formula; symmetry; observed; method; average volume per atom [Å³ per atom]
SbGaO3; Cm; -; DFT-HSE06; 13.2
Cs3AgF4; Immm; -; SevenNet-0 (machine-learned potential); 26.3
monoclinic MoRu6; C2/m; -; PET-MAD-S 1.6 (machine-learned potential); 13.9
cubic ZrAg2In; Fm-3m; -; DFT-r2SCAN; 19.3
monoclinic Hf4Pt2NiPdGe4; Cm; -; PET-OMat-S (machine-learned potential); 18.9
monoclinic TiAlNb2C4; C2/m; -; r²SCAN+SOC; 10.6
BaMn3As3; P63/m; -; PET-OMat-S (machine-learned potential); 20.1
trigonal InAl2PSb2; P3m1; -; DFT-PBEsol; 27.8
monoclinic CsVAs2S7; C2; -; DFT-HSE06; 28.7
monoclinic Pd6In5Sn3; Cm; -; DFT-PBEsol; 20.6
monoclinic SnO2; C2/m; SnO2 (P42/mnm): volume 11.92 Å³/atom (diffraction); DFT-PBEsol; 12.9
Cu2AgInTiSe4; P-42m; -; SCAN; 25.1
tetragonal LaNi4Zn2; I4/mmm; -; MACE-MPA-0 (machine-learned potential); 14.6
orthorhombic LaCoPbGeSi; Imm2; -; mBEEF; 20.1
tetragonal Zr2SiGeO8; I-4m2; -; DFT-HSE06; 11.3
Pd6SnSb2; P-62m; -; PET-OMat-S (machine-learned potential); 17.6
1T-TaSe2; P-3m1; TaSe2 (P63/mmc): volume 21.58 Å³/atom (diffraction); rVV10; 23.0
hexagonal Ba2Mg6Si3; P-62m; -; DFT-r2SCAN; 25.9
triclinic Mg4SnGe3N8; P1; -; PET-OMAD-S (machine-learned potential); 12.3
trigonal CaSn2Te3; P-3m1; -; DFT-PBEsol; 31.5
triclinic In3GaAl2As2Sb4; P1; -; DFT-r2SCAN; 29.8
monoclinic Sb2OSTe; C2/m; -; SevenNet-0+D3(BJ) (machine-learned potential); 23.8
SrIn2Bi; Pmmn; -; PET-OMat-S (machine-learned potential); 33.1
Ta2ReMn; Pmma; -; DFT-PBEsol; 15.0